K3V5Se10 (space group #1)
functional: PBE
density ρ: 4.23 g/cm³
energy of cohesion: 3.97 eV atom⁻¹

Ag(NH3)Br (space group #11)
functional: r2SCAN+rVV10
formation energy per atom: -0.4 eV atom⁻¹

Sm2O2Se (space group P-3m1)
functional: PBE
cell volume per atom: 19 A^3/atom
experimental value: volume 18.36 Å³/atom (diffraction)

Ni3MnO4 (space group I4/mmm)
functional: r2SCAN+U
density ρ: 6.38 g/cm³
energy relative to competing phases: 25 meV atom⁻¹

SrZrN2 (space group R-3m)
functional: r2SCAN+rVV10
density ρ: 5.94 g/cm³
energy relative to competing phases: -98 meV atom⁻¹
energy of cohesion: 6.02 eV atom⁻¹

FeTiF7 (space group #98)
functional: r2SCAN+U
largest atomic magnetic moment: 4.09 Bohr magnetons
volume magnetization μ_0M: 0.00 T
magnetic energy difference ΔE = E_other − E_FM (lowest-energy other order): -37 meV per magnetic atom

YOsP (space group Pnma)
functional: r2SCAN
shear modulus: 99 GPa
elastic modulus (E): 246 GPa

CsCl-type LaCd (space group Pm-3m)
functional: r2SCAN
density ρ: 6.88 g/cm³
energy relative to competing phases: -33 meV atom⁻¹
energy of cohesion: 2.87 eV atom⁻¹
Fermi-level density of states: 0.99 per eV per atom

RbTlSeO3 (space group P-3)
functional: HSE06
calculated E_g^dir: 3.74 eV

Ba2Ca2As2O (space group #139)
functional: r2SCAN+rVV10
density ρ: 4.65 g/cm³
energy relative to competing phases: -70 meV atom⁻¹
energy of cohesion: 4.55 eV atom⁻¹

TaW2ReB4 (space group #25)
functional: r2SCAN
K_0: 347 GPa

RbInGa2 (space group #5)
functional: r2SCAN
density ρ: 5.03 g/cm³
energy of cohesion: 2.43 eV atom⁻¹

HgF2 (space group #123)
functional: r2SCAN
density ρ: 9.05 g/cm³
energy relative to competing phases: 56 meV atom⁻¹
energy of cohesion: 2.30 eV atom⁻¹
experimental value: HgF2 (Fm-3m): cohesive energy 2.25 eV per atom (heats of formation)

K3Ta3O6(BO3)2 (space group #189)
functional: r2SCAN+rVV10
magnetic moment: 0.0 μB per atom

WFeP (space group Pnma)
functional: PBE
density ρ: 12.33 g/cm³
energy relative to competing phases: -35 meV atom⁻¹
energy of cohesion: 6.05 eV atom⁻¹
Fermi-level density of states: 0.77 per eV per atom

Mn2Al2O5(OH)3 (space group #6)
functional: r2SCAN+rVV10
magnetic moment: 0.0 μB per atom

MnVF4 (space group #65)
functional: r2SCAN+U
cell volume per atom: 13 A^3/atom

Ba3Ti2O6(O2) (space group #8)
functional: r2SCAN
density ρ: 5.55 g/cm³
energy of cohesion: 6.00 eV atom⁻¹

Sr2SiS4 (space group #62)
functional: r2SCANh
magnetic moment: 0.0 μB per atom

Ba2PbHfO6 (space group #127)
functional: HSE06
calculated E_gap: 2.0 eV

CsMnFe2Se4 (space group #3)
functional: HSE06
calculated E_g^dir: 2.54 eV

PdBF5 (space group #44)
functional: r2SCAN
formation energy per atom: -2.2 eV atom⁻¹

Fe2ClF5 (space group #5)
functional: a study of an altermagnet's splitting in HSE06 (with r2SCAN+U's k-mesh correction)
average altermagnetic spin splitting (HSE06): 0.071 eV

Cs2RbGdCl6 (space group #225)
functional: HSE06
calculated E_g^dir: 6.29 eV